wurtzite GaP in P63mc (+0.5% uniaxial strain along [1-100]) was studied in PET-OMAD-S (machine-learned potential), where its volume per atom equals 20 Å^3/atom. As measured, unstrained GaP (F-43m) has a volume of 20.24 Å³/atom (diffraction). Sr2ZrSnO6 in P4/m was studied in rigid-ion Morse (force field), where its volume per atom equals 14 Å^3/atom. Within GFN1-xTB (tight binding), GeSi3C6 in Cm (+2% biaxial strain in the (001) plane) (remark: doubtful: it relaxed to a cell whose proportions differ from the given one's by over 8%) is found to have a volume per atom of 11 Å^3/atom. Zr5CN4 in R-3m (pressurized to 2 GPa) was studied in PET-MAD-S 1.6 (machine-learned potential), where its volume per atom equals 12 Å^3/atom. Within PET-OMat-S (machine-learned potential), Ag5CuSn2 in Pm (-2% uniaxial strain along [010]) is found to have a volume per atom of 19 Å^3/atom. orthorhombic gadolinium orthoaluminate was studied in PBE+U, where its volume per atom equals 11 Å^3/atom. In the lab, it shows a volume of 10.38 Å³/atom (295 K, diffraction). Ni2Cl3Br in C2/m (+3% biaxial strain parallel to (001)) was studied in rev-vdW-DF2, where its volume per atom equals 21 Å^3/atom. BaSrHf2O6 in P4/mmm was studied in PBEsol, where its volume per atom equals 14 Å^3/atom. Cd3S2Se in P3m1 was studied in PBE, where its volume per atom equals 27 Å^3/atom. LiAgCl2 in Pmn21 was studied in SevenNet-0 (machine-learned potential), where its volume per atom equals 24 Å^3/atom. Cu2Sb-type MnAlGe in P4/nmm (-2% uniaxial strain along [001]) was studied in PET-OMat-S (machine-learned potential), where its volume per atom equals 15 Å^3/atom. Experiment gives unstrained MnAlGe (P4/nmm) a volume of 15.15 Å³/atom (diffraction). Within PBE, HfZrV2Si4 in Pm is found to have a volume per atom of 15 Å^3/atom. Pb3F5Br in Cmc21 (pressurized to 4.5 GPa) was studied in PBEsol, where its volume per atom equals 17 Å^3/atom. Within PBE, Cs2Au2Br5Cl in Fmm2 (-3% biaxial strain parallel to (001)) is found to have a volume per atom of 35 Å^3/atom. LuNi2B2C (lutetium nickel borocarbide) in I4/mmm was studied in PBE, where its volume per atom equals 11 Å^3/atom. Within MACE-MPA-0+D3(BJ) (machine-learned potential), trigonal tellurium in P3121 (remark: doubtful: it relaxed to a cell whose proportions differ from the given one's by over 8%) is found to have a volume per atom of 31 Å^3/atom. As measured, Te (P3121) has a volume of 34.00 Å³/atom (diffraction). Within PET-OMat-S (machine-learned potential), rutile HfO2 in P42/mnm is found to have a volume per atom of 13 Å^3/atom. Experimentally, HfO2 (P21/c) has a volume of 11.53 Å³/atom (diffraction). TiPdNi2Si4 in Pm (-1% biaxial strain parallel to (001)) was studied in revPBE, where its volume per atom equals 14 Å^3/atom. Within PET-OMAD-S (machine-learned potential), Ta2W3N5 in P-6m2 (+1.6% biaxial strain in the (0001) plane) is found to have a volume per atom of 11 Å^3/atom. In5Sn in C2/m (-0.75% biaxial strain parallel to (010)) was studied in PBEsol, where its volume per atom equals 26 Å^3/atom. Within r2SCAN, Fe5Pd2PtNi2 in P4mm is found to have a volume per atom of 13 Å^3/atom. Within r2SCAN, wurtzite MgO in P63mc is found to have a volume per atom of 12 Å^3/atom. Measurements on MgO (Fm-3m) find a volume of 9.35 Å³/atom (300 K, diffraction). Within SevenNet-l3i5 (machine-learned potential), CoPt2Ni in Pmmm is found to have a volume per atom of 13 Å^3/atom. ZrNb3O8 in C222 was studied in MACE-MPA-0 (machine-learned potential), where its volume per atom equals 13 Å^3/atom.